{"formula": "Li2TiO3 (lithium metatitanate)", "sg": "No. 15", "xc": "optB88-vdW", "electron effective mass m* [m_0]": 1.04}
{"formula": "BiSbSe2Te", "case": "sheet, +0.75% biaxial strain in its plane", "xc": "DFT-LDA", "electron affinity (EA) [eV]": 5.04}
{"formula": "Sn4Pb2Se3Te3", "sg": "No. 10", "case": "(001) in-plane biaxial strain of -3.6%, no out-of-plane cell relaxation", "xc": "DFT-LDA", "total energy per atom referenced to zero strain [meV/atom]": 30.22, "average of the two in-plane principal stresses (tension taken as positive) [GPa]": -5.028}
{"formula": "YVO3", "sg": "Pnma", "xc": "DFT (PBE)", "volume [A^3/atom]": 11.3, "experiment": "volume 11.14 Å³/atom (diffraction)"}
{"formula": "Ca2PF", "sg": "No. 166", "xc": "DFT (PBE)", "unit cell dimension a [Å]": 4.077, "cell parameter along the c axis [Å]": 17.92, "density ρ [g/cm³]": 2.514, "nearest-neighbor distance averaged over all atoms [Å]": 2.783}
{"formula": "TiHfPb2O6", "sg": "No. 25", "case": "biaxially strained by -0.8% in the (001) plane", "xc": "DFT (PBE)", "total energy per atom referenced to zero strain [meV/atom]": 0.882, "average of the two in-plane principal stresses (tension taken as positive) [GPa]": -1.199}
{"formula": "MnAu3", "sg": "Cmmm", "xc": "DFT (PBEsol)", "remark": "not the ground state", "volume [A^3/atom]": 16.5}
{"formula": "MgC6", "sg": "No. 191", "xc": "DFT (PBE)", "volume [A^3/atom]": 17.7}
{"formula": "AsB3O6", "sg": "No. 5", "case": "+3% uniaxial deformation along [001]", "xc": "GW (G₀W₀@PBE)", "theoretical minimum direct energy gap [eV]": 7.097}
{"formula": "CaRb2H2Cl2", "sg": "No. 123", "xc": "SevenNet-l3i5+D3(BJ) (machine-learned potential)", "lowest optical phonon frequency at Γ (imaginary shown as negative) [cm⁻¹]": 38.38}
{"formula": "PtPdGe2", "sg": "P21", "xc": "DFT-LDA", "density of states within about 0.2 eV of the Fermi energy [states/eV per atom]": 0.288}
{"formula": "Y2Sc3In2N7", "sg": "R3m", "case": "+0.5% biaxial strain in the (0001) plane", "xc": "DFT (PBEsol)", "direction-averaged hole mass m_h (harmonic mean) [m_0]": 0.423, "total energy per atom referenced to zero strain [meV/atom]": 0.727, "average of the two in-plane principal stresses (tension taken as positive) [GPa]": 2.057}
{"formula": "K3Sb2Cl9", "sg": "No. 150", "case": "biaxially strained by +1.5% in the (0001) plane", "xc": "DFT (PBEsol)", "electron effective mass m* [m_0]": 0.90}
{"formula": "ZrHfS3Se", "sg": "No. 156", "xc": "rev-vdW-DF2", "unit cell dimension a [Å]": 3.663, "cell parameter along the c axis [Å]": 11.81, "density ρ [g/cm³]": 5.383, "nearest-neighbor distance averaged over all atoms [Å]": 2.576}
{"formula": "Zn3Mg4O7", "sg": "No. 166", "xc": "DFT-LDA", "theoretical band-gap energy [eV]": 2.64}
{"formula": "In2Sc5YN8", "sg": "No. 160", "case": "+4.5% uniaxial deformation along [11-20]", "xc": "DFT (PBE)", "direction-averaged hole mass m_h (harmonic mean) [m_0]": 0.516, "total energy per atom referenced to zero strain [meV/atom]": 21.74, "σ (uniaxial, tension positive) [GPa]": 12.10}
{"formula": "TiW", "sg": "Cmmm", "xc": "DFT (PBEsol)", "density of states within about 0.2 eV of the Fermi energy [states/eV per atom]": 1.347, "mean carrier speed at the Fermi energy [10⁵ m/s]": 4.189}
{"formula": "ZnCdF4", "sg": "No. 65", "case": "-2% uniaxial deformation along [100]", "xc": "PET-OMAD-S+D3(BJ) (machine-learned potential)", "volume [A^3/atom]": 13.1}
{"formula": "AgW3", "sg": "No. 10", "xc": "EAM (force field)", "Hill shear modulus [GPa]": 108.1, "Young's modulus (Voigt–Reuss–Hill average) [GPa]": 283.3, "Poisson's ratio (Voigt–Reuss–Hill average)": 0.310, "longitudinal wave speed c_L in a polycrystal [km s⁻¹]": 4.899, "transverse sound velocity v_t of the polycrystalline aggregate [km s⁻¹]": 2.571, "elastic Debye temperature θ_D [K]": 334.7}
{"formula": "Ga4TeSe3", "sg": "No. 156", "case": "+2.25% uniaxial deformation along [11-20]", "xc": "HSE06@PBE", "remark": "doubtful: the step to a band edge, which was taken from another method's bands, may not hold here", "theoretical minimum direct energy gap [eV]": 0.469}
{"formula": "SnGeO4", "sg": "No. 65", "case": "+2.4% uniaxial deformation along [010]", "xc": "HSE06@PBE", "theoretical band-gap energy [eV]": 2.68}
{"formula": "CdInAlO4", "sg": "Imma", "case": "-2.4% biaxial strain in the (001) plane", "xc": "DFT (PBE)", "total energy per atom referenced to zero strain [meV/atom]": 7.635, "average of the two in-plane principal stresses (tension taken as positive) [GPa]": -3.979}
{"formula": "Sc2O2Se", "sg": "I4/mmm", "xc": "DFT (PBE)", "direction-averaged hole mass m_h (harmonic mean) [m_0]": 0.495}
{"formula": "HfSn2S5Se", "case": "sheet, +2.4% biaxial strain in its plane", "xc": "DFT (PBEsol)", "valence band maximum below the vacuum level [eV]": 6.28}
{"formula": "PbCsClBr2", "sg": "No. 123", "xc": "hybrid DFT (HSE06)", "theoretical minimum direct energy gap [eV]": 2.564, "experiment": "PbCsClBr2 (alloy, Pnma): band gap 2.59 eV"}
{"formula": "Pd3Fe2", "sg": "No. 139", "xc": "PET-OMat-S (machine-learned potential)", "remark": "without LO-TO splitting", "top zone-centre optical mode [cm⁻¹]": 202}
{"formula": "In3TeSeS", "sg": "Cm", "xc": "PBE+D3(BJ)", "electron effective mass m* [m_0]": 0.10}
{"formula": "VHf3CN3", "sg": "No. 38", "case": "+4.5% [010]/[001] shear strain", "xc": "PBE+rVV10L", "density of states within about 0.2 eV of the Fermi energy [states/eV per atom]": 0.366, "near-E_F spin polarization [%]": 13.17, "maximum site-projected spin moment [Bohr magnetons]": 0.941}
{"formula": "CrHg2O4", "sg": "No. 139", "xc": "WC", "density of states within about 0.2 eV of the Fermi energy [states/eV per atom]": 0.308, "near-E_F spin polarization [%]": 20.78, "maximum site-projected spin moment [Bohr magnetons]": 0.998}
{"formula": "zinc-blende indium mononitride", "xc": "DFT (r2SCAN)", "bulk modulus B [GPa]": 139, "experiment": "InN (wurtzite, P63mc): bulk modulus 144 GPa (X-ray diffraction)"}
{"formula": "AlCoRu", "sg": "No. 63", "case": "biaxially strained by +3% in the (001) plane", "xc": "DFT-LDA", "density of states within about 0.2 eV of the Fermi energy [states/eV per atom]": 1.032, "near-E_F spin polarization [%]": -22.03, "maximum site-projected spin moment [Bohr magnetons]": 1.520}
{"formula": "CoMn", "sg": "No. 123", "xc": "DFT (PBE)", "electronic DOS g(E_F) [states/eV per atom]": 1.010, "mean carrier speed at the Fermi energy [10⁵ m/s]": 3.852, "near-E_F spin polarization [%]": 40.06, "maximum site-projected spin moment [Bohr magnetons]": 1.034}